Simulation summary

## Ni2SnSb (P-6m2), biaxially strained by +2.4% in the (0001) plane
GGA-PBEsol results
volume: 17.2 Å³ per atom

## BaMg4Ga2Al (P4/mmm)
PET-OMAD-S (machine-learned potential) results
volume: 24.6 Å³ per atom

## MoGe (P2_13)
HSE06 hybrid DFT results
volume: 15.1 Å³ per atom

## Ge7C (Pm)
optB88-vdW results
volume: 21.0 Å³ per atom

## Au2Al (Cmmm)
r2SCAN+D3(BJ)-ATM results
volume: 16.4 Å³ per atom

## LaNi2P2 (I4/mmm), biaxially strained by -1% in the (001) plane
r2SCAN+SOC results
volume: 16.0 Å³ per atom
measured: unstrained LaNi2P2 (I4/mmm): volume 15.47 Å³/atom (diffraction)

## PdCu2 (C2/m), +1.2% [100] uniaxial strain
MEAM (force field) results
volume: 12.3 Å³ per atom

## TeSe2 (C2/m), +2% [001] uniaxial strain
r2SCAN+D3(BJ) results
volume: 28.0 Å³ per atom